CaF2 in #225 by BEEF-vdW (remark: without LO-TO splitting) → highest-frequency Γ mode without LO–TO splitting 298 1/cm; vs observed: highest zone-centre phonon = 320 cm⁻¹ (fluorite, Raman spectroscopy)
rock-salt RbCl in Fm-3m by DFT-LDA (remark: without LO-TO splitting) → highest-frequency Γ mode without LO–TO splitting 132 1/cm; vs observed: RbCl (Fm-3m): highest zone-centre phonon = 118 cm⁻¹ (film, far-infrared transmission)
rock-salt LaS in Fm-3m by MS2 (remark: without LO-TO splitting) → highest-frequency Γ mode without LO–TO splitting 262 1/cm
monoclinic NiWO4 by revPBE+D3 (remark: D3 may have made this false; without LO-TO splitting) → highest-frequency Γ mode without LO–TO splitting 829 1/cm; vs observed: highest zone-centre phonon = 891 cm⁻¹ (wolframite, monoclinic, powder, Raman)
wurtzite InN in P63mc by PBE0 (remark: without LO-TO splitting) → highest-frequency Γ mode without LO–TO splitting 592 1/cm; vs observed: InN (F-43m): highest zone-centre phonon = 457 cm⁻¹ (film, Raman scattering)
orthorhombic TbMnO3 by MS2 (remark: without LO-TO splitting) → highest-frequency Γ mode without LO–TO splitting 664 1/cm; vs observed: highest zone-centre phonon = 612.2 cm⁻¹ (powder, polarized micro-Raman at room temperature)
rocksalt BaSe by HSE06+D3 (remark: without LO-TO splitting) → highest-frequency Γ mode without LO–TO splitting 117 1/cm; vs observed: highest zone-centre phonon = 100 cm⁻¹ (infrared reflection TO mode)
B2 TlCl by PET-OMAD, harmonic, on a structure that the potential relaxed and DFT didn't (remark: without LO-TO splitting) → highest-frequency Γ mode without LO–TO splitting 52 1/cm; vs observed: zone-centre TO phonon = 63.2 cm⁻¹
stannite Cu2CoSnS4 by vdW-DF2 (remark: without LO-TO splitting) → highest-frequency Γ mode without LO–TO splitting 280 1/cm
zincblende HgSe by AM05 (remark: without LO-TO splitting) → highest-frequency Γ mode without LO–TO splitting 119 1/cm; vs observed: highest zone-centre phonon = 133 cm⁻¹ (90 K, Raman scattering)
spinel CdCr2O4 in #227 by GGA-PBE (remark: without LO-TO splitting) → highest-frequency Γ mode without LO–TO splitting 643 1/cm; vs observed: highest zone-centre phonon = 647 cm⁻¹ (cubic spinel, single crystal, 290 K, Raman scattering)
cubic SrTiO3 in #221 by MS2 (remark: without LO-TO splitting) → highest-frequency Γ mode without LO–TO splitting 538 1/cm; vs observed: highest zone-centre phonon = 546 cm⁻¹ (cubic perovskite, earlier experimental reports)
rocksalt LiBr by revPBE (remark: without LO-TO splitting) → highest-frequency Γ mode without LO–TO splitting 113 1/cm; vs observed: LiBr (Fm-3m): highest zone-centre phonon = 171 cm⁻¹ (film, 295 K, far-infrared transmission minimum)
zircon-type YbVO4 by AM05 (remark: without LO-TO splitting) → highest-frequency Γ mode without LO–TO splitting 888 1/cm; vs observed: highest zone-centre phonon = 901 cm⁻¹ (Raman)
zircon-type ScPO4 by PET-OMat, harmonic, on a structure that the potential relaxed and DFT didn't (remark: without LO-TO splitting) → highest-frequency Γ mode without LO–TO splitting 1030 1/cm
PbF2 in Fm-3m by r2SCAN+D3 (remark: without LO-TO splitting) → highest-frequency Γ mode without LO–TO splitting 254 1/cm; vs observed: highest zone-centre phonon = 257 cm⁻¹ (300 K, Raman scattering)